Within r²SCAN+U+rVV10, NiSeO3 (Pnma) is found to have a bulk modulus B of 122 GPa.

Within evGW0 from r²SCAN, LaBiO2Te (I4mm, No. 107) is found to have an evGW0 direct band gap of 2.14 eV.

NiRuP2 (Pmn21, No. 31) was studied in r²SCAN, where its enthalpy of formation equals -0.51 eV atom⁻¹.

CsIr(SO4)2 (R-3) was studied in HSE06, where its computed lowest direct bandgap equals 4.38 eV, its bandgap calculated with spin–orbit coupling (SOC) equals 4.29 eV, its ρ equals 4.69 g/cm^3 and its formation energy ΔEcp relative to the most competing phases equals -29 meV per atom.

Within r²SCAN, Ti7N9 (C2/m, No. 12) is found to have a computed band-gap energy of 0.00 eV.

Within r²SCAN, Sc2GeS4 (Fd-3m, No. 227) is found to have a computed band-gap energy of 0.90 eV.

Within r²SCAN+U, Ti11RuO24 (C222) is found to have a bulk modulus B of 193 GPa.

TaNbC2 (P4/nmm) was studied in GGA-PBEsol, where its bulk modulus B equals 334 GPa.

Within r²SCAN, Li2MgNi3O8 (R-3m, No. 166) is found to have an enthalpy of formation of -1.56 eV atom⁻¹.

Within r²SCAN+rVV10, Ca3BeCdAs2S2 (R-3m, No. 166) is found to have a G of 42 GPa and an E of 102 GPa.

Within r²SCAN+rVV10, against HSE06's band edges, a Cl atom occupying a S lattice site in SnSeS (P3m1, No. 156) is found to have a donor transition level of the dopant below the conduction-band minimum of 0.07 eV and a deepest defect energy level (above the VBM or below the CBM, whichever is closer) of 0.07 eV.

LuSc2Ge3 (Cmcm, No. 63) was studied in r²SCAN, where its G equals 63 GPa and its E equals 154 GPa.

Ni5Pt10CuZn3Al (Pm, No. 6) was studied in r²SCAN, where its ρ equals 15.52 g/cm^3, its formation energy ΔEcp relative to the most competing phases equals 17 meV per atom, its cohesive energy equals 4.99 eV atom⁻¹ and its DOS at the Fermi level equals 0.54 per eV per atom.

A neutral vacancy on the N sublattice in Li18ScHf3Zr5N17 (P1, No. 1) (N-rich) was studied in r²SCAN, where its ΔEf equals 4.39 eV.

LiLu2Te4 (R-3m, No. 166) was studied in r²SCAN+rVV10, where its enthalpy of formation equals -1.29 eV atom⁻¹.

CaNi2Si2 (102) (I4/mmm, No. 139) (no spin) was studied in r²SCAN, where its surface energy per unit area equals 1.42 J/m2.

Within r²SCAN+rVV10, the (010) surface of Ba8Ga3 (C2/m) is found to have a WF of 2.68 eV.

σ-nickel diphosphate was studied in r²SCAN+U, where its G equals 73 GPa and its E equals 186 GPa.

Within HSE06, double perovskite tricalcium tungstate is found to have a computed band-gap energy of 4.76 eV. Experimentally, Ca3WO6 (P21/c) has a band gap of 3.6 eV (powder, diffuse reflectance).

Ba2Ce(O2)4 (I-42m, No. 121) was studied in r²SCAN, where its volume per atom equals 18.1 A^3/atom.

Sr4Ru7Sb8 (C2/m) was studied in r²SCAN, where its net magnetic moment μ equals 0.00 μB per atom.

Cd2(OH)2ClF (Pmc21, No. 26) was studied in r²SCAN+rVV10, where its volume per atom equals 13.8 A^3/atom.

La3YRu6Os2 (02-21) (R-3m, No. 166) was studied in r²SCAN (remark: on (02−21), C next to La and Ru, H to Ru and Y), where its energy of dissociatively adsorbed CH4 with adjacent fragments, using the r²SCAN functional equals -1.05 eV.

Cs2NiTe2S (P-1, No. 2) was studied in HSE06, where its computed band-gap energy equals 1.61 eV.

Mo2Te3Se (Pm, No. 6) was studied in r²SCAN+rVV10, where its bulk modulus B equals 39 GPa.

Within r²SCAN+U, LiCrSiO4 (Imma, No. 74) is found to have a volume per atom of 9.2 A^3/atom.

Within r²SCAN, NaCaLa4Pt6As6 (C2, No. 5) is found to have a ρ of 9.28 g/cm^3, a formation energy ΔEcp relative to the most competing phases of 24 meV per atom, a cohesive energy of 5.16 eV atom⁻¹ and a DOS at the Fermi level of 0.37 per eV per atom.

Within HSEsol, Ag5MgBeAl5Te12 (C2, No. 5) is found to have an enthalpy of formation of -0.49 eV atom⁻¹.

Within r²SCAN, the (113) surface of TiNi15Si4 (P4/mmm) (no spin) is found to have a surface energy per unit area of 2.39 J/m2.

BiAlGeO6 (P312, No. 149) was studied in r²SCAN+rVV10, where its enthalpy of formation equals -1.93 eV atom⁻¹.

The H interstitial in barium trititanate (C2/c, No. 15) was studied in r²SCAN, against HSE06's band edges, where its donor CTL below the CB minimum equals 0.42 eV, its deepest defect energy level (above the VBM or below the CBM, whichever is closer) equals 0.42 eV and its formation energy of H_i⁺ at the VBM relative to H2 gas equals -2.44 eV.

Within HSE06, Al2SiSe (R32, No. 155) is found to have a computed band-gap energy of 1.58 eV.